Computed values

- Td-TaIrTe4, biaxially strained by +2% in the (001) plane: r2SCAN+D3(BJ) maximum distance from Te to its first-shell neighbors 2.974 Å, out-of-plane strain ε_⊥ for the (001) orientation -2.719 %
- YTe (P-6m2), under biaxial strain of +2.25% in the (0001) plane, other dimensions fixed: MACE-MPA-0 (machine-learned potential) (remark: without LO-TO splitting) highest Γ-point phonon frequency 125 cm^-1
- PtSi (P213): WC DOS near E_F (about ±0.2 eV) 0.217 states/eV per atom
- beta-Ga2O3 (C2/m), +3% biaxial strain in the (100) plane: DFT (PBEsol) V/N 10.8 Å3/atom [experiment: unstrained Ga2O3 (C2/m): volume 10.44 Å³/atom (273 K, diffraction)]